compound & symmetry & system & theory & result & measured \\
\hline
cubic BaHfO$_{6}$SrZr & F$\bar{4}$3m & - & DFT-PBEsol & unit-cell parameter a 8.288 angstrom; mass per unit volume 6.890 g/cm³; average nearest-neighbor distance 2.240 angstrom & - \\
TiWO5 & Pmn21 & at 5 GPa & DFT (r2SCAN) & unit-cell parameter a 3.750 angstrom; b-axis lattice constant 3.838 angstrom; unit cell dimension c 12.40 angstrom; mass per unit volume 5.798 g/cm³; average nearest-neighbor distance 1.792 angstrom; d$_{min}$(Ti–first shell) 1.692 angstrom & - \\
V2AlO4 & Fd-3m & - & DFT (LDA) & unit-cell parameter a 8.043 angstrom; mass per unit volume 4.925 g/cm³; average nearest-neighbor distance 1.815 angstrom; d$_{min}$(V–first shell) 2.014 angstrom; longest V–neighbour distance in the first coordination sphere 2.014 angstrom & a = 8.192 Å (diffraction) \\
HfZrSe3Te & P3m1 & - & r2SCAN+D3(BJ) & unit-cell parameter a 3.815 angstrom; unit cell dimension c 12.68 angstrom; mass per unit volume 6.589 g/cm³; average nearest-neighbor distance 2.711 angstrom; d$_{min}$(Se–first shell) 2.651 angstrom; longest Se–neighbour distance in the first coordination sphere 2.698 angstrom & - \\
Nb2WTiO8 & Pm & +1.6% biaxial strain in the (001) plane & DFT (r2SCAN) & unit-cell parameter a 4.927 angstrom; b-axis lattice constant 2.930 angstrom; unit cell dimension c 9.511 angstrom; mass per unit volume 6.598 g/cm³; average nearest-neighbor distance 1.989 angstrom; d$_{min}$(Ti–first shell) 1.951 angstrom & - \\
phenacite-type Ge$_{3}$N$_{4}$ & - & (0001) in-plane biaxial strain of -0.5% & DFT-PBE & unit-cell parameter a 8.116 angstrom; unit cell dimension c 3.131 angstrom; mass per unit volume 5.093 g/cm³; average nearest-neighbor distance 1.856 angstrom; d$_{min}$(Ge–first shell) 1.852 angstrom; longest Ge–neighbour distance in the first coordination sphere 1.865 angstrom & unstrained Ge3N4 (P63/m): a = 8.038, c = 3.074 Å (powder); unstrained Ge3N4 (phase not stated): density = 5.2 g/cm³ \\
rhombohedral ordered CdSe$_{0.5}$Te$_{0.5}$ & R3m & (0001) in-plane biaxial strain of -3% & DFT-PBE & unit-cell parameter a 4.400 angstrom; unit cell dimension c 45.49 angstrom; mass per unit volume 5.636 g/cm³; average nearest-neighbor distance 2.723 angstrom; d$_{min}$(Cd–first shell) 2.668 angstrom; longest Cd–neighbour distance in the first coordination sphere 2.853 angstrom & - \\
tetragonal LuO$_{4}$Ta & P$\bar{4}$m2 & under 9 GPa pressure & DFT-PBE & unit-cell parameter a 3.524 angstrom; unit cell dimension c 5.203 angstrom; mass per unit volume 10.79 g/cm³; average nearest-neighbor distance 2.071 angstrom; d$_{min}$(Lu–first shell) 2.125 angstrom; longest Lu–neighbour distance in the first coordination sphere 2.125 angstrom & LuO4Ta (phase not stated) at ambient pressure: density = 9.75 g/cm³ \\
GeSi7 & Amm2 & - & DFT-PBEsol & unit-cell parameter a 3.872 angstrom; b-axis lattice constant 7.734 angstrom; unit cell dimension c 10.92 angstrom; mass per unit volume 2.734 g/cm³; average nearest-neighbor distance 2.359 angstrom; d$_{min}$(Ge–first shell) 2.388 angstrom & - \\
rhombohedral As$_{2}$CaGa$_{2}$ & R$\bar{3}$m & -2% [11$\bar{2}$0] uniaxial strain & DFT-PBE & unit-cell parameter a 4.030 angstrom; unit cell dimension c 25.34 angstrom; mass per unit volume 4.660 g/cm³; average nearest-neighbor distance 2.604 angstrom; d$_{min}$(As–first shell) 2.532 angstrom; longest As–neighbour distance in the first coordination sphere 2.556 angstrom & unstrained As2CaGa2 (trigonal): density = 4.793 g/cm³ (200 K, calculated from X-ray cell) \\
cubic O$_{2}$Si & Fd$\bar{3}$m & -1.2% [111] uniaxial strain & DFT-PBEsol & unit-cell parameter a 7.422 angstrom; mass per unit volume 1.952 g/cm³; average nearest-neighbor distance 1.605 angstrom; d$_{min}$(Si–first shell) 1.602 angstrom; longest Si–neighbour distance in the first coordination sphere 1.609 angstrom; mean transverse strain ε$_{trans}$ 0.332 % & unstrained O2Si (high-cristobalite, Fd-3m): a = 7.13 Å; unstrained O2Si (β-cristobalite (high), Fd-3m): density = 2.2 g/cm³ (high-temperature phase) \\
Sc2HfO5 & Cmc21 & -2.4% uniaxial strain along [100] & DFT-PBEsol & unit-cell parameter a 3.837 angstrom; b-axis lattice constant 10.46 angstrom; unit cell dimension c 10.47 angstrom; mass per unit volume 5.512 g/cm³; average nearest-neighbor distance 2.020 angstrom; d$_{min}$(O–first shell) 1.984 angstrom & - \\
rhombohedral LaGaO3 & R-3c & +1.5% biaxial strain in the (0001) plane & DFT-PBEsol & unit-cell parameter a 5.609 angstrom; unit cell dimension c 13.14 angstrom; mass per unit volume 7.140 g/cm³; average nearest-neighbor distance 2.078 angstrom; d$_{min}$(Ga–first shell) 1.994 angstrom; longest Ga–neighbour distance in the first coordination sphere 1.994 angstrom & unstrained LaGaO3 (perovskite, Pnma): density = 7.208 g/cm³ (from unit-cell volume); unstrained LaGaO3 (trigonal, R-3c): a = 5.543, c = 13.437 Å \\
orthorhombic B$_{4}$CdFe$_{4}$Pb & Cmmm & under 16 GPa pressure & DFT-PBE & unit-cell parameter a 2.907 angstrom; b-axis lattice constant 12.43 angstrom; unit cell dimension c 5.613 angstrom; mass per unit volume 9.603 g/cm³; average nearest-neighbor distance 2.051 angstrom; d$_{min}$(B–first shell) 1.711 angstrom & - \\
BiSbI6 & - & sheet & DFT-PBEsol & unit-cell parameter a 7.504 angstrom; average nearest-neighbor distance 3.022 angstrom; z$_{max}$ − z$_{min}$ of the atomic positions 3.572 angstrom; d$_{min}$(I–first shell) 3.014 angstrom; longest I–neighbour distance in the first coordination sphere 3.072 angstrom & - \\
ordered ZrS$_{0.5}$Se$_{0.5}$Te & P3m1, #156 & under uniaxial strain of -1% in the [1$\bar{1}$00] direction & PBE+D3(BJ) & unit-cell parameter a 3.711 angstrom; unit cell dimension c 13.03 angstrom; mass per unit volume 5.825 g/cm³; average nearest-neighbor distance 2.716 angstrom; d$_{min}$(S–first shell) 2.548 angstrom; longest S–neighbour distance in the first coordination sphere 2.550 angstrom & - \\
monoclinic ordered Si$_{0.25}$Ge$_{0.75}$O$_{2}$ & C2 & -2% [010] uniaxial strain & DFT (r2SCAN) & unit-cell parameter a 7.083 angstrom; b-axis lattice constant 6.902 angstrom; unit cell dimension c 7.041 angstrom; mass per unit volume 3.608 g/cm³; average nearest-neighbor distance 1.694 angstrom; d$_{min}$(O–first shell) 1.621 angstrom & - \\
VMoN2 & P63/mmc & - & DFT-PBE & unit-cell parameter a 2.795 angstrom; unit cell dimension c 11.05 angstrom; mass per unit volume 7.772 g/cm³; average nearest-neighbor distance 2.096 angstrom; d$_{min}$(V–first shell) 2.066 angstrom; longest V–neighbour distance in the first coordination sphere 2.066 angstrom & - \\
monoclinic Ni$_{3}$PtSi$_{4}$ & Pm & - & DFT-PBE & unit-cell parameter a 5.278 angstrom; b-axis lattice constant 3.436 angstrom; unit cell dimension c 5.751 angstrom; mass per unit volume 7.698 g/cm³; average nearest-neighbor distance 2.321 angstrom; lattice parameter β (conventional cell) 90.22 deg & - \\
tetragonal FNiPSn & P4/mmm & under 12 GPa pressure & DFT-PBE & unit-cell parameter a 3.698 angstrom; unit cell dimension c 4.407 angstrom; mass per unit volume 6.267 g/cm³; average nearest-neighbor distance 2.203 angstrom; d$_{min}$(Sn–first shell) 2.203 angstrom; longest Sn–neighbour distance in the first coordination sphere 2.203 angstrom & - \\
orthorhombic Fe$_{2}$Ge$_{5}$Mg$_{5}$ & Cmcm & - & DFT-PBE & unit-cell parameter a 5.492 angstrom; b-axis lattice constant 13.20 angstrom; unit cell dimension c 12.03 angstrom & - \\
orthorhombic AlBN$_{2}$ & Imm2 & - & r2SCAN+D3(BJ) & unit-cell parameter a 2.667 angstrom; b-axis lattice constant 25.15 angstrom; unit cell dimension c 4.542 angstrom; mass per unit volume 2.869 g/cm³; average nearest-neighbor distance 1.622 angstrom; d$_{min}$(N–first shell) 1.471 angstrom & - \\
monoclinic La$_{4}$LuSc$_{3}$Si$_{4}$ & C2/m & +1% [001] uniaxial strain & DFT-PBEsol & unit-cell parameter a 6.090 angstrom; b-axis lattice constant 15.91 angstrom; unit cell dimension c 6.160 angstrom; mass per unit volume 5.442 g/cm³; average nearest-neighbor distance 2.970 angstrom; d$_{min}$(Sc–first shell) 2.866 angstrom & - \\
rhombohedral ordered Ge$_{0.1}$Si$_{0.9}$ & R3m & - & DFT (LDA) & unit-cell parameter a 3.842 angstrom; unit cell dimension c 47.00 angstrom; mass per unit volume 2.699 g/cm³; average nearest-neighbor distance 2.345 angstrom; d$_{min}$(Si–first shell) 2.338 angstrom; longest Si–neighbour distance in the first coordination sphere 2.385 angstrom & - \\